When Mo2SiC in Imm2 is calculated with DFT (LDA), the N(E) within ~0.2 eV of EF is 0.555 states/eV per atom and the avg. Fermi velocity vF is 3.855 10⁵ m/s.
We ran PET-MAD-S 1.6 (machine-learned potential) on Y3Cd2Ag in P4/mmm and found that its lowest Γ-point phonon frequency excluding acoustic modes (imaginary reported as negative) is 65.05 cm-1.
We ran DFT-PBEsol on Hf3Ru2Cu in P4/mmm and found that its V/N is 17 Å³ per atom.
We ran DFT-r2SCAN on NaMgBO3 in P-1 and found that its V/N is 11 Å³ per atom. In the lab, NaMgBO3 (C2/c) shows a volume of 10.02 Å³/atom (295 K, diffraction).
We ran DFT-HSE06 on L12 TaRh3 (-2.4% uniaxial strain along [001]) (remark: without LO-TO splitting) and found that its highest Γ-point phonon frequency is 254 cm-1.
We ran SevenNet-0 (machine-learned potential) on InGaAsSb in P4mm (-0.75% biaxial strain in the (001) plane) and found that its strain-induced change in total energy is 0.248 meV atom⁻¹ and its mean in-plane normal stress in the tension-positive convention is -0.155 GPa.
We ran N12-SX on MgAg2SiSe4 in I-42m (-1.5% uniaxial strain along [001]) and found that its V/N is 25 Å³ per atom.
We ran DFT-PBEsol on HgZn4S5 in I-4 (+1.6% biaxial strain in the (001) plane) and found that its lowest Γ-point phonon frequency excluding acoustic modes (imaginary reported as negative) is 56.74 cm-1.
We ran GW (G0W0@r2SCAN) on MgC2 in C2/m and found that its theoretical direct band gap is 5.479 eV.
When CaSnC4N4S4 in C2 is calculated with DFT-PBEsol, the lowest Γ-point phonon frequency excluding acoustic modes (imaginary reported as negative) is 47.70 cm-1, the mean high-frequency relative permittivity is 5.381 and the isotropically averaged refractive index n(λ → ∞) is 2.320.
We ran DFT-r2SCAN on GaAl2N3 in Immm (-0.8% uniaxial strain along [010]) and found that its V/N is 9 Å³ per atom.
We ran PET-OMat-S (machine-learned potential) on Cu3AuAl4 in P4/mmm (remark: doubtful: it relaxed to a cell whose proportions differ from the given one's by over 8%) and found that its lowest Γ-point phonon frequency excluding acoustic modes (imaginary reported as negative) is 11.77 cm-1.
When CsCN in Pmmn is calculated with DFT-r2SCAN, the V/N is 31 Å³ per atom.
When Sc2InY3N6 in P-3m1 is calculated with DFT-r2SCAN, the theoretical direct band gap is 1.486 eV.
We ran optPBE-vdW on CuAsTe in P-3m1 and found that its heat of formation is 0.0 eV/atom.
We ran DFT-PBEsol on trigonal AgC2N3 in P3121 (+3% uniaxial strain along [1-100], other dimensions held) and found that its strain-induced change in total energy is 0.444 meV atom⁻¹ and its axial stress under uniaxial loading (tensile positive) is 0.304 GPa.
We ran PET-MAD-S 1.6 (machine-learned potential) on TaCu5 in P-62m and found that its V/N is 13 Å³ per atom.
When CdSiO3 in R-3 is calculated with DFT-r2SCAN, the lowest Γ-point phonon frequency excluding acoustic modes (imaginary reported as negative) is 123.0 cm-1, the mean high-frequency relative permittivity is 3.804, the isotropically averaged refractive index n(λ → ∞) is 1.950 and the extraordinary minus ordinary refractive index is 0.117. Experiment gives CdSiO3 (orthorhombic) a refractive index of 1.739 (at 589 nm).
We ran DFT-r2SCAN on Sc3CoAl3Ge2 in P-62m (+1.5% biaxial strain in the (10-10) plane, other dimensions held) and found that its N(E) within ~0.2 eV of EF is 0.304 states/eV per atom, its strain-induced change in total energy is 6.250 meV atom⁻¹ and its mean in-plane normal stress in the tension-positive convention is 3.818 GPa.
We ran DFT-PBEsol on Ba2Au2CoO2Se2 in I4/mmm and found that its heat of formation is -1.2 eV/atom.
We ran r2SCAN+rVV10 on ilmenite-type NiTiO3 (-0.5% uniaxial strain along [0001]) (remark: not the ground state) and found that its largest on-site spin moment is 1.651 μ_B, its strain-induced change in total energy is 0.179 meV atom⁻¹ and its axial stress under uniaxial loading (tensile positive) is -1.149 GPa. As measured, unstrained NiTiO3 (ilmenite, R-3) has an ordered moment of 2.25 μB (for Ni).
We ran vdW-DF3-opt1 on V3Cu2 in I4/mmm and found that its N(E) within ~0.2 eV of EF is 0.735 states/eV per atom.
When SrInClBr2 in P21/m is calculated with DFT-r2SCAN, the shortest bond length from Sr to its first coordination sphere is 2.944 Å and the maximum distance from Sr to its first-shell neighbors is 3.154 Å.
We ran DFT-PBEsol on Ni3In2Ag in P6/mmm and found that its heat of formation is 0.0 eV/atom.